Computed values

Sr2Ge (No. 225), -1% [111] uniaxial strain | SevenNet-0 (machine-learned potential) | volume: 37.4 Å³/atom; vs measured: unstrained Sr2Ge (Pnma): volume = 33.67 Å³/atom (diffraction)
SnGe3SSe3 (R3m) | r2SCAN (remark: doubtful: it relaxed to a cell whose proportions differ from the given one's by over 8%) | volume: 24.2 Å³/atom
SrIrZn2 (No. 160) | SevenNet-l3i5 (machine-learned potential) | volume: 22.6 Å³/atom
Ag2ZnGeS4 (No. 7) | LDA | volume: 20.4 Å³/atom
LaPdSiN (No. 129) | PBEsol | volume: 16.3 Å³/atom
Na2YScSe3S (No. 6) | PBEsol | volume: 23.0 Å³/atom
Sr5CaAg4Zn2 (C2/m), at 8 GPa | mBEEF | volume: 24.6 Å³/atom
YCuHfS4 (Imma) | PBEsol | volume: 20.8 Å³/atom
Ba2CoAl (No. 160) | r²SCAN+rVV10 | volume: 35.1 Å³/atom
HfAgNiCu (Pmmm) | MS-PBEl | volume: 14.9 Å³/atom
HfSnSe2Te2 (No. 12), (100) in-plane biaxial strain of -1% | HSE06+D3(BJ) | volume: 27.0 Å³/atom
Na2AsF5 (No. 107) | HSE06 | volume: 14.4 Å³/atom
CsAu2F3 (No. 71) | PET-MAD-S 1.6 (machine-learned potential) | volume: 20.4 Å³/atom
La2Ru4ZnSi3 (P-4m2) | r2SCAN | volume: 17.7 Å³/atom
NaAl2S3I (No. 8), (001) in-plane biaxial strain of -0.75% | mBEEF (remark: doubtful: the cell may not be fully relaxed) | volume: 26.4 Å³/atom
LaAuO2 (No. 166), (0001) in-plane biaxial strain of +1.5% | r2SCAN | volume: 19.7 Å³/atom
Ag4CaBi2 (No. 166) | r²SCAN+D3(BJ) | volume: 22.7 Å³/atom
NbTi3C4 (Cmmm) | r2SCAN | volume: 10.4 Å³/atom
rocksalt InP (No. 225), -1.5% [111] uniaxial strain | GFN1-xTB (tight binding) | volume: 20.0 Å³/atom; vs measured: unstrained InP (F-43m): volume = 25.03 Å³/atom (diffraction)
Mg2CdZnSe4 (No. 8) | r2SCAN | volume: 26.0 Å³/atom
Zn2HgO3 (C2/m) | CAM-B3LYP+SOC | volume: 12.2 Å³/atom
BeMg2O3 (No. 44) | PBEsol | volume: 10.1 Å³/atom
ordered Ba0.75Ca0.25 (No. 225) | HSE06 | volume: 60.5 Å³/atom
Ir4PdAuZn6 (I4/mmm) | PBEsol | volume: 13.7 Å³/atom
Cs2TeO4 (No. 139) | HSE06 | volume: 19.0 Å³/atom
LaNi2Ga (No. 166) | AM05 | volume: 17.7 Å³/atom
orthorhombic WP | LDA | volume: 14.1 Å³/atom; vs measured: volume = 14.39 Å³/atom (diffraction)
Tl2ZrF6 (No. 164), P = 2.5 GPa | PET-MAD-S 1.6 (machine-learned potential) | volume: 16.2 Å³/atom
ZrNbAl4 (F-43m) | OFR2 | volume: 16.4 Å³/atom
L12 CrPt3 (No. 221) | PET-OMat-S (machine-learned potential) | volume: 14.9 Å³/atom; vs measured: volume = 14.52 Å³/atom (diffraction)
MgHfIrTl (No. 216) | HSE06 | volume: 17.9 Å³/atom
AgCuIn4 (No. 123) | r²SCAN+SOC | volume: 22.3 Å³/atom